Computed values

GGA-PBE run on Li3In in Fm-3m finished: elastic constant C44 = 26.90 GPa, Poisson's ratio (Hill average) = 0.254, longitudinal speed of sound in a polycrystal = 3.807 km/s, transverse speed of sound in a polycrystal = 2.186 km/s, elastic Debye temperature = 274.1 K
MACE-MPA-0 (machine-learned potential) run on AlIn3SbP3 in R3m finished: elastic constant C44 = 23.50 GPa
Stillinger-Weber (force field) run on HgZnS2 in P3m1 finished: elastic constant C44 = 22.81 GPa
GGA-PBE run on body-centered cubic vanadium finished: elastic constant C44 = 22.87 GPa, Poisson's ratio (Hill average) = 0.411, longitudinal speed of sound in a polycrystal = 6.041 km/s, transverse speed of sound in a polycrystal = 2.342 km/s, elastic Debye temperature = 332.4 K [lab value: C44 42.6 GPa (single crystal, 300 K), Poisson's ratio 0.365 (isotropic mean value), longitudinal speed of sound 6023 m/s (293 K), transverse speed of sound 2805 m/s, or 2.805 km/s (bcc, polycrystal), Debye temperature 380 K (compiled low-temperature limit)]
GFN1-xTB (tight binding) run on Al5PAs4 in R3m finished: elastic constant C44 = 25.26 GPa, Poisson's ratio (Hill average) = 0.310, Vickers hardness (empirical estimate) = 4.448 GPa, longitudinal speed of sound in a polycrystal = 5.465 km/s, transverse speed of sound in a polycrystal = 2.868 km/s, elastic Debye temperature = 343.0 K
PET-OMat-S (machine-learned potential) run on Sc2AlN3 in P-3m1 finished: elastic constant C44 = 128.2 GPa, Poisson's ratio (Hill average) = 0.232, longitudinal speed of sound in a polycrystal = 9.648 km/s, transverse speed of sound in a polycrystal = 5.702 km/s, elastic Debye temperature = 858.8 K
Stillinger-Weber (force field) run on Hg4S3Se in P3m1, on the lattice of Cd4S3Se finished: elastic constant C44 = 20.49 GPa, Poisson's ratio (Hill average) = 0.346, longitudinal speed of sound in a polycrystal = 3.486 km/s, transverse speed of sound in a polycrystal = 1.692 km/s, elastic Debye temperature = 192.2 K
MACE-MPA-0 (machine-learned potential) run on ZnCuO2 in P4/mmm finished: elastic constant C44 = 65.17 GPa, Poisson's ratio (Hill average) = 0.400, longitudinal speed of sound in a polycrystal = 5.857 km/s, transverse speed of sound in a polycrystal = 2.391 km/s, elastic Debye temperature = 375.7 K
PET-OMAD-S (machine-learned potential) run on ScGaN2 in P3m1 finished: elastic constant C44 = 55.21 GPa, Poisson's ratio (Hill average) = 0.331, longitudinal speed of sound in a polycrystal = 7.094 km/s, transverse speed of sound in a polycrystal = 3.564 km/s, elastic Debye temperature = 509.2 K
PET-OMat-S (machine-learned potential) run on TaHfC2 in P4/mmm finished: elastic constant C44 = 168.6 GPa, Poisson's ratio (Hill average) = 0.212, longitudinal speed of sound in a polycrystal = 6.260 km/s, transverse speed of sound in a polycrystal = 3.783 km/s, elastic Debye temperature = 546.9 K
MACE-MPA-0 (machine-learned potential) run on GeSi7C8 in R3m finished: elastic constant C44 = 128.6 GPa, Poisson's ratio (Hill average) = 0.207, Vickers hardness (empirical estimate) = 23.03 GPa, longitudinal speed of sound in a polycrystal = 10.82 km/s, transverse speed of sound in a polycrystal = 6.578 km/s, elastic Debye temperature = 980.2 K
Stillinger-Weber (force field) run on Cd3Hg2Te5 in R3m finished: elastic constant C44 = 15.91 GPa, Poisson's ratio (Hill average) = 0.318, longitudinal speed of sound in a polycrystal = 3.127 km/s, transverse speed of sound in a polycrystal = 1.615 km/s, elastic Debye temperature = 166.4 K
SevenNet-l3i5 (machine-learned potential) run on ScTaS2 in P-3m1 finished: elastic constant C44 = 91.04 GPa, Poisson's ratio (Hill average) = 0.267, longitudinal speed of sound in a polycrystal = 5.479 km/s, transverse speed of sound in a polycrystal = 3.090 km/s, elastic Debye temperature = 403.0 K
CHGNet 0.3.0 (machine-learned potential) run on 2H-germanium finished: elastic constant C44 = 6.47 GPa, Poisson's ratio (Hill average) = 0.473, Vickers hardness (empirical estimate) = 0.420 GPa, longitudinal speed of sound in a polycrystal = 3.264 km/s, transverse speed of sound in a polycrystal = 0.742 km/s, elastic Debye temperature = 87.68 K [lab value: Ge (Fd-3m): Poisson's ratio 0.28, microindentation hardness 800 kgf/mm², or 7.85 GPa (single crystal), longitudinal speed of sound 5.41 km/s, transverse speed of sound 3.1 km/s (293 K), Debye temperature 375 K (single crystal, from elastic constants, measured elastic constants)]
CHGNet 0.3.0 (machine-learned potential) run on wurtzite aluminum arsenide, on the lattice of GaAs finished: elastic constant C44 = 18.89 GPa, Poisson's ratio (Hill average) = 0.395, longitudinal speed of sound in a polycrystal = 4.607 km/s, transverse speed of sound in a polycrystal = 1.917 km/s, elastic Debye temperature = 223.9 K [lab value: unstrained AlAs (F-43m): longitudinal speed of sound 5.7 km/s (approximate, derived from GaAs/AlAs superlattice line frequencies with elastic model, along growth axis, Raman folded acoustic phonons); unstrained AlAs (sphalerite, F-43m): Debye temperature 417 K; unstrained AlAs (zincblende, F-43m): Poisson's ratio 0.26]
LDA run on Ag in Fm-3m finished: elastic constant C44 = 58.81 GPa [lab value: C44 46.1 GPa (fcc, 298 K)]
PET-OMat-S (machine-learned potential) run on InFeCrO4 in R3m finished: elastic constant C44 = 49.40 GPa
SevenNet-0 (machine-learned potential) run on RuCoNiSi6 in I4mm finished: elastic constant C44 = 22.50 GPa
SevenNet-l3i5 (machine-learned potential) run on Y2AsPSe8 in I-4m2 finished: elastic constant C44 = 14.51 GPa, Poisson's ratio (Hill average) = 0.353, longitudinal speed of sound in a polycrystal = 3.427 km/s, transverse speed of sound in a polycrystal = 1.634 km/s, elastic Debye temperature = 176.5 K
PET-OMat-S (machine-learned potential) run on Al3Ga2Sb3As2 in R3m finished: elastic constant C44 = 28.31 GPa, Poisson's ratio (Hill average) = 0.250, Vickers hardness (empirical estimate) = 4.712 GPa, longitudinal speed of sound in a polycrystal = 4.596 km/s, transverse speed of sound in a polycrystal = 2.652 km/s, elastic Debye temperature = 290.3 K
PET-OMAD-S (machine-learned potential) run on Ge3Si3N8 in P3 finished: elastic constant C44 = 99.93 GPa, Poisson's ratio (Hill average) = 0.270, Vickers hardness (empirical estimate) = 16.13 GPa, longitudinal speed of sound in a polycrystal = 8.889 km/s, transverse speed of sound in a polycrystal = 4.988 km/s, elastic Debye temperature = 733.4 K
MACE-MPA-0 (machine-learned potential) run on Ti3Nb2C2N3 in R3m finished: elastic constant C44 = 185.6 GPa, Poisson's ratio (Hill average) = 0.272, longitudinal speed of sound in a polycrystal = 8.912 km/s, transverse speed of sound in a polycrystal = 4.985 km/s, elastic Debye temperature = 758.8 K
PBE+D3(BJ) run on BiSbTe3 in R3m finished: elastic constant C44 = 36.47 GPa
PET-OMat-S (machine-learned potential) run on beta-silicon nitride, started as P63/m finished: elastic constant C44 = 95.12 GPa [lab value: C44 108 GPa (single crystal, Brillouin scattering)]